* TiMoAl6 (No. 123), ε_biax = -3.6% in the (001) plane: PBEsol calculated electronic band gap 0.0 eV
* tantalum(V) oxide (Ta2O5) (No. 65), ε_biax = -2% in the (100) plane: HSE06@PBE calculated electronic band gap 4.0 eV [measured: unstrained Ta2O5 (phase not stated): band gap 4.0 eV (approximate)]
* NaLiTaNbSe6 (No. 146): PBE0@PBE calculated electronic band gap 1.9 eV
* Ga3AlN4 (No. 215), ε_biax = -0.8% in the (001) plane: HSE06@PBE calculated electronic band gap 3.7 eV [measured: Al0.25Ga0.75N (alloy, amorphous): optical gap 4.1 eV (film, from transmission cutoff near 300 nm, UV-visible transmission)]
* K2TaNbO6 (P4/mmm), +1% biaxial strain in the (001) plane: PBE calculated electronic band gap 1.6 eV [measured: unstrained KTa0.5Nb0.5O3 (alloy): band gap 3.6 eV]
* Cd2Hg5Te7 (No. 160): r2SCAN calculated electronic band gap 0.0 eV
* Sn3GeSi2N8 (No. 6), under uniaxial strain of +0.75% in the [010] direction: HSE06@PBE calculated electronic band gap 2.3 eV
* rhombohedral perovskite potassium niobium oxide: B3LYP calculated electronic band gap 4.1 eV
* Ba3TaHf2O9 (No. 123): LAK calculated electronic band gap 0.0 eV
* Ta2Nb2C2TeS (Pmm2): PBEsol calculated electronic band gap 0.0 eV
* cubic tungstic oxide, under uniaxial strain of -2% in the [001] direction: GW (G0W0 from LDA) calculated electronic band gap 1.2 eV [measured: unstrained WO3 (P21/c): band gap 2.8 eV (approximate)]
* Cd4HgTe5 (I-4): PBE calculated electronic band gap 0.4 eV [measured: Cd4HgTe5 (alloy, F-43m): band gap 1.05 eV (300 K, optical transmission)]
* LuRh2As2 (P4/nmm): WC calculated electronic band gap 0.0 eV
* Al2PAs (Cm): PBE+D3(BJ) calculated electronic band gap 1.5 eV
* CdGeSe2 (No. 99), in the unit cell of CdSnSe2: r2SCAN+rVV10 calculated electronic band gap 0.0 eV
* RuNbN2 (No. 141): PBEsol calculated electronic band gap 0.0 eV
* InGaS2 (R3m): GW (G0W0 from PBEsol) calculated electronic band gap 1.8 eV
* ScCu2 (No. 139), external pressure of 5 GPa: PBE calculated electronic band gap 0.0 eV
* ZrSnO4 (No. 65), biaxially strained by -3% in the (010) plane, cell otherwise fixed: PBEsol calculated electronic band gap 2.6 eV
* In2TeSe, two-dimensional structure, biaxial strain ε_∥ = +2%: HSE06 calculated electronic band gap 2.0 eV
* Ta4NbC5 (R-3m): SCAN calculated electronic band gap 0.0 eV
* Ca2SrP2O8 (No. 166): r2SCAN+rVV10 calculated electronic band gap 6.2 eV
* AgFeF4 (No. 65): PBEsol (remark: doubtful) calculated electronic band gap 0.4 eV
* InFePBr (P4mm): LDA calculated electronic band gap 0.0 eV